Simulation summary

Measurements on unstrained ZnGeN2 (Pna21) find a highest zone-centre phonon of 785.9 cm⁻¹ (single crystal, polarized micro-Raman). With PET-MAD-S 1.6+D3(BJ) (machine-learned potential), we obtain for zinc germanium dinitride in R-3m ((0001) plane strained biaxially by -3.6%, remaining dimensions unchanged) (remark: without LO-TO splitting) a maximum zone-center phonon frequency (no LO-TO splitting) of 744 cm⁻¹.
Experimentally, BaSe (Fm-3m) at ambient pressure has a highest zone-centre phonon of 100 cm⁻¹ (infrared reflection TO mode). Calculations on rock-salt BaSe in Fm-3m (at 1.5 GPa) with PET-OMAD-S (machine-learned potential) (remark: without LO-TO splitting) yield a maximum zone-center phonon frequency (no LO-TO splitting) of 115 cm⁻¹.
Calculations on B2 ruthenium monoaluminide in Pm-3m with PET-OMat-S (machine-learned potential) (remark: without LO-TO splitting) yield a maximum zone-center phonon frequency (no LO-TO splitting) of 305 cm⁻¹.
Calculations on AlB2-type ZrB2 in P6/mmm (-1.6% biaxial strain in the (11-20) plane) with PET-OMat-S (machine-learned potential) (remark: without LO-TO splitting) yield a maximum zone-center phonon frequency (no LO-TO splitting) of 793 cm⁻¹.
Experiment gives unstrained AlAs (zinc blende, F-43m) a highest zone-centre phonon of 363 cm⁻¹ (Raman). With PBE+D3, we obtain for zinc-blende AlAs in F-43m (+1.6% uniaxial strain along [001], other dimensions held) (remark: without LO-TO splitting) a maximum zone-center phonon frequency (no LO-TO splitting) of 346 cm⁻¹.
Calculations on TiNiSi in F-43m (-1.2% [001] uniaxial strain) with PBEsol (remark: without LO-TO splitting) yield a maximum zone-center phonon frequency (no LO-TO splitting) of 359 cm⁻¹.
With PBEsol, we obtain for pyrite-type ruthenium(IV) sulfide (remark: without LO-TO splitting) a maximum zone-center phonon frequency (no LO-TO splitting) of 438 cm⁻¹.
Calculations on hexagonal trilithium phosphide ((0001) plane strained biaxially by +2%, remaining dimensions unchanged) with PET-OMat-S (machine-learned potential) (remark: without LO-TO splitting) yield a maximum zone-center phonon frequency (no LO-TO splitting) of 476 cm⁻¹.
In experiments on BeSe (F-43m), the highest zone-centre phonon is 501 cm⁻¹ (film, Raman scattering). With MACE-MPA-0+D3(BJ) (machine-learned potential), we obtain for zinc-blende beryllium selenide in F-43m (under 5 GPa) (remark: without LO-TO splitting) a maximum zone-center phonon frequency (no LO-TO splitting) of 510 cm⁻¹.
With PBEsol, we obtain for InGaAlAs₃ in Imm2 (remark: without LO-TO splitting) a maximum zone-center phonon frequency (no LO-TO splitting) of 358 cm⁻¹.
With PBEsol, we obtain for marcasite-type osmium diphosphide (remark: without LO-TO splitting) a maximum zone-center phonon frequency (no LO-TO splitting) of 539 cm⁻¹.
With PET-OMat-S (machine-learned potential), we obtain for gamma-titanium monoaluminide in P4/mmm (under 8 GPa) (remark: without LO-TO splitting) a maximum zone-center phonon frequency (no LO-TO splitting) of 341 cm⁻¹.
With PET-OMAD-S (machine-learned potential), we obtain for BV2 in P-3m1 (remark: without LO-TO splitting) a maximum zone-center phonon frequency (no LO-TO splitting) of 651 cm⁻¹.
Calculations on hcp rhenium ((0001)-plane biaxial strain: +2.4%) with PBE (remark: without LO-TO splitting) yield a maximum zone-center phonon frequency (no LO-TO splitting) of 106 cm⁻¹.
Calculations on VTaSi₂ in P-6m2 with MACE-MPA-0 (machine-learned potential) (remark: without LO-TO splitting) yield a maximum zone-center phonon frequency (no LO-TO splitting) of 469 cm⁻¹.
Calculations on AgMgPdSn in F-43m (in the unit cell of LiMgPdSn) with PBEsol (remark: without LO-TO splitting) yield a maximum zone-center phonon frequency (no LO-TO splitting) of 247 cm⁻¹.